First-principles data

With HSE06, we obtain for Zn6Cd2SeTe7 (Pmm2) a median energy of the optical transitions of 5.310 eV. Calculations on CsRbCa2Bi2 (P4mm) with PET-OMat-S (machine-learned potential) yield an elastic constant C44 of 5.32 GPa, a Poisson's ratio (Hill average) of 0.278, a longitudinal speed of sound in a polycrystal of 2.417 km/s, a transverse speed of sound in a polycrystal of 1.340 km/s and an elastic Debye temperature of 124.7 K. With PBEsol, we obtain for the (11-20) facet of Pd6AuIn8 (R-3) (7.8 Å thick layer) a calculated band gap of 0.0 eV. With r2SCAN, we obtain for the (100) facet of SrAuBi2 (P4/nmm) (9.5 Å thick layer) a mean distance to the nearest neighbour of 3.008 Å, a distance between the film's outermost nuclei of 7.719 Å and a shortest distance between two atoms of 2.796 Å. With PBEsol, we obtain for Fe12Ga2SiGe (I4/mmm) a magnetic moment of 1.4 μB per atom. Calculations on Pd4Ag3AuZn2 (Amm2) with SG4 yield a formation energy of -0.3 eV per atom. Calculations on paramontroseite vanadium(IV) oxide with PBEsol yield a lattice constant a of 9.261 Å, a lattice constant b of 2.811 Å and a lattice constant c of 4.801 Å. Measurements on VO2 (Pnma) find a = 9.446 Å (quoted from Muller and Joubert, on the paper's own axes). Calculations on neutral interstitial yttrium in YPt3P (Pm) (periodic cell with 30 atoms) with r2SCAN+SOC yield a density of states within about 0.4 eV of the Fermi level of 0.374 states/eV per atom. Calculations on the (110) facet of TiTa2Te4 (C2/m) (6.9 Å thick layer) with PBEsol yield a mean distance to the nearest neighbour of 2.682 Å, a distance between the film's outermost nuclei of 6.155 Å and a shortest distance between two atoms of 2.627 Å. Calculations on the (110) facet of Ta8Co (I4/mmm) (13.5 Å thick layer) with N12 yield a density of states within about 0.2 eV of the Fermi level of 1.013 states/eV per atom. With PBEsol, we obtain for Zn substituting for Pt in WPt2 (Immm) (1 in 18) a lattice constant a of 2.756 Å, a lattice constant b of 3.948 Å, a lattice constant c of 8.237 Å, a mean distance from the doped site to its 12 nearest neighbours of 2.763 Å and a change in volume per atom of -0.217 %. Calculations on cadmium on the gallium site in GaSn2Sb (I-42d) (1 of 8 replaced) with r2SCAN yield a density of states within about 0.4 eV of the Fermi level of 0.141 states/eV per atom. Calculations on AuAg4 (I4/m) with PBEsol (remark: without LO-TO splitting) yield a highest zone-center phonon of 158 cm⁻¹. Calculations on Nb4ZnC2As (Amm2) with PBEsol yield a volume of 14 Å³ per atom. With LAK, we obtain for HfWN2 (P-6) (remark: doubtful: it includes the strain energy of another functional's geometry) a formation energy of -1.1 eV per atom. With HSE06, we obtain for the (11-20) surface of Pt2Al3 (P-3m1) (6.3 Å film) (remark: doubtful: it includes the strain energy of another functional's geometry) a surface energy of 1.5 J/m². With PBEsol, we obtain for hafnium on the zirconium site in ZrTiTa2N4 (Pmm2) (biaxially strained by -1% in the ordered crystal's own (001) plane, 1 out of 4) a density of states within about 0.4 eV of the Fermi level of 0.356 states/eV per atom. Calculations on a neutral nitrogen vacancy (site 5 of 5) in GaAl4N5 (Cm) (pure-element reservoirs, 50-atom supercell) with SevenNet-l3i5 (machine-learned potential) yield a formation energy of 6.0 eV. With PBEsol, we obtain for Ir2Rh3 (P21/m) a lowest optical phonon at the zone centre (negative if imaginary) of 129.5 cm⁻¹. Calculations on the (001) facet of vanadium(II) oxide (P4/nmm) (4.5 Å thick layer) with PBEsol+U (remark: doubtful) yield a work function of 3.4 eV. With HSE06, we obtain for MgCuAs (P63mc) (remark: doubtful: it includes the strain energy of another functional's geometry) a formation energy of -0.4 eV per atom. Calculations on PbGe5Se6 (P-62m) with PBEsol yield a volume of 23 Å³ per atom. With PBEsol, we obtain for the (11-20) facet of Be2Hf (P6/mmm) (7.5 Å thick layer) a density of states within about 0.2 eV of the Fermi level of 0.991 states/eV per atom. With revTPSS, we obtain for bismuth on the hafnium site in RaSrHfSnO6 (F-43m) (1 of 4 replaced) a net spin moment of the cell of 0.926 μB and a largest spin moment on one atom of 0.200 μB. With HSE06, we obtain for a thin film exposing the (100) face of chromium monophosphide (thickness ~9 Å, Mo replacing the outermost Cr atoms) a work function of 4.8 eV. Calculations on a neutral Ca vacancy in CaSnBr4 (C2/m) (36-atom cell) with LDA yield a calculated widest gap near the Fermi level of 2.060 eV and a calculated gap between filled and empty levels of 0.000 eV. With HSE12s, we obtain for silver on the rhodium site (4-fold site) in La2Rh3CuAl4 (P-4m2) (1 of 12 replaced) a density of states within about 0.4 eV of the Fermi level of 0.605 states/eV per atom. With PBEsol, we obtain for a thin film exposing the (110) face of TiTaWAl (approximately 12 Å thick) a work function of 4.9 eV. With PBEsol, we obtain for a neutral lead vacancy (site 3 of 3) in Pb5Se3Te2 (Immm) (pure-element reservoirs, 30-atom supercell) a formation energy of 1.9 eV. Calculations on the (11-20) facet of Co5Cu2 (R-3m) (3.7 Å thick layer) with SevenNet-l3i5 (machine-learned potential) yield a surface energy of 2.2 J/m². Calculations on the (0001) surface of MgNi2Cu3 (R-3m) (6.3 Å film) with HSEsol yield a work function of 4.3 eV. With HSE12s, we obtain for the (110) facet of Y4HfN5 (I4/m) (5.3 Å thick layer) a calculated band gap of 0.0 eV.